Task: estimate the optB88-vdW result for Al1 C2 Nb4 P1 (space group P6̄m2).
Answer: volume 14.3 Å³/atom

In experiments on GaTe (P63/mmc), the smallest direct gap is 1.45 eV (film, optical transmission).
Q: What does HSE06+D3(BJ) give for GaTe (space group R-3m)?
A: The calculated smallest direct gap is 1.248 eV.

Q: What does rVV10 give for Li2Bi2O2SSe (space group P4mm)?
A: The formation energy is -1.22 eV/atom.

When Rh2 Sb1 (Pnma) is measured, the volume is 15.89 Å³/atom (diffraction).
Q: What does AM05 give for Rh2 Sb1 (space group Fm3̄m)?
A: The volume is 18.1 Å³/atom.